First-principles data

Task: estimate the mBEEF result for the (010) Ag1 Ga1 S1 Te1 surface in Cc (film 4.2 angstroms in thickness).
Answer: ionization energy 6.05 eV

Q: What does HISS give for the (010) Al1 As2 Ga2 N1 surface in Cm (film 5.6 angstroms in thickness)?
A: The ionization energy is 5.87 eV.

Task: estimate the r²SCAN result for the (110) H3 Na1 O3 Zn1 surface in P4₂bc (film 7.6 angstroms in thickness).
Answer: ionization energy 6.45 eV

Task: estimate the PBEsol+D3(BJ) result for the (100) As1 Ba2 Bi1 Cd1 surface in Cmc2₁ (film 9.4 angstroms in thickness).
Answer: ionization energy 3.28 eV

Task: estimate the GGA-PBEsol result for a (110) film of Sr2V2O7 (about 12 Å thick (on the ordered crystal's own axes), with S for the outermost O).
Answer: ionization energy 6.39 eV

Task: estimate the rev-vdW-DF2 result for a sheet of Sn3S2Se4 in C2/m (1 layer).
Answer: ionization energy 6.24 eV

Q: What does HSEsol give for the (100) surface of MgZnSe2 in Pmn21 (6.1 Å film)?
A: The ionization energy is 6.49 eV.

Task: estimate the r²SCAN result for the (001) neodymium arsenate surface in I4₁/a (film 8.6 angstroms in thickness).
Answer: ionization energy 6.73 eV

Task: estimate the r²SCAN result for the (100) surface of MgBeSn2As4 in I-4 (14.4 Å film).
Answer: ionization energy 4.81 eV

Q: What does rVV10 give for a free-standing 2D crystal of F1 Ga1 S1 in Pnnm (3 monolayers)?
A: The ionization energy is 8.39 eV.

Q: What does r²SCAN give for the (11-20) CaAl2Si2-type BaMg₂As₂ surface (film 6.7 angstroms in thickness)?
A: The ionization energy is 3.92 eV.

Task: estimate the mBEEF result for a thin film exposing the (110) face of iron tetraphosphide (approx. thickness 9 Å, Sb instead of the outermost P).
Answer: ionization energy 4.92 eV

Q: What does HSE give for the (110) yttrium orthoaluminate surface in Pmc2₁ (film 11.8 angstroms in thickness)?
A: The ionization energy is 7.02 eV.

Task: estimate the r²SCAN+D3(BJ) result for a free-standing 2D crystal of Mo1 S1 Se1 in R3m (2 monolayers) (remark: doubtful).
Answer: ionization energy 4.76 eV

Q: What does GGA-PBEsol give for the (11-20) Cl6 Cs1 I1 surface in R-3m (film 15.0 angstroms in thickness)?
A: The ionization energy is 7.23 eV.

Q: What does TM give for the (11-20) ordered In₀.₅GaAl₀.₅O₃ surface in R-3 (film 10.3 angstroms in thickness)?
A: The ionization energy is 7.32 eV.

Task: estimate the LDA result for the (010) surface of Ba2PtPd in P21/m (6.9 Å film).
Answer: ionization energy 2.25 eV

Q: What does r²SCAN give for the (010) face of indium tantalum oxide InTaO₃ in C2/m (film 8.3 angstroms in thickness)?
A: The ionization energy is 4.79 eV.

Q: What does GGA-PBEsol give for the (010) surface of MgHg2SSe2 in Cmc21 (7.3 Å film)?
A: The ionization energy is 5.71 eV.

Q: What does HSEsol give for the (010) face of scandium gallium nitride Sc₅GaN₆ in C2/m (film 14.1 angstroms in thickness)?
A: The ionization energy is 3.94 eV.

Task: estimate the r²SCAN result for the (11-20) ordered Mg₀.₄Cd₀.₆S₀.₂Se₀.₈ surface in R3m (film 6.3 angstroms in thickness).
Answer: ionization energy 6.04 eV

Q: What does HSE give for the (010) dicopper tin trisulfide surface in Imm2 (film 11.4 angstroms in thickness)?
A: The ionization energy is 5.39 eV.
As measured, Cu2SnS3 (Cc) has an ionisation energy of 5.18 eV (powder, photoemission yield spectroscopy).

Task: estimate the r²SCAN+rVV10 result for a free-standing 2D crystal of hafnium tin selenide Hf₃SnSe₈ in P2/m (2 monolayers).
Answer: ionization energy 6.04 eV

Q: What does r²SCAN+D3(BJ) give for a free-standing 2D crystal of Cl2 Pt1 S2 in C2/m (3 monolayers)?
A: The ionization energy is 7.10 eV.

Task: estimate the SG4 result for the (010) calcium metaniobate surface in C2/m (film 5.7 angstroms in thickness).
Answer: ionization energy 6.39 eV

Q: What does TASK give for the (110) surface of CaNbO4 in P-1 (3.7 Å film)?
A: The ionization energy is 6.06 eV.

Task: estimate the r²SCAN result for the (100) surface of Tl5Br4I in C2/m (6.8 Å film).
Answer: ionization energy 5.66 eV

Q: What does r²SCAN give for a thin film exposing the (100) face of ordered Mg₀.₂₅Zn₀.₇₅O (thickness t ≈ 11 Å)?
A: The ionization energy is 4.93 eV.

Task: estimate the r²SCAN result for the (010) face of manganese zinc fluoride MnZnF₄ in P2₁/c (film 9.6 angstroms in thickness) (remark: not the ground state).
Answer: ionization energy 6.26 eV

Q: What does r²SCAN give for a free-standing 2D crystal of arsenic triselenide?
A: The ionization energy is 5.50 eV.

Task: estimate the HISS result for the (110) Br4 Cl2 Re1 Tl2 surface in C2/m (film 5.7 angstroms in thickness) (remark: not the ground state).
Answer: ionization energy 7.25 eV

Task: estimate the LDA result for the (010) face of magnesium hafnium oxide MgHf₂O₅ in Cmcm (film 10.3 angstroms in thickness).
Answer: ionization energy 7.36 eV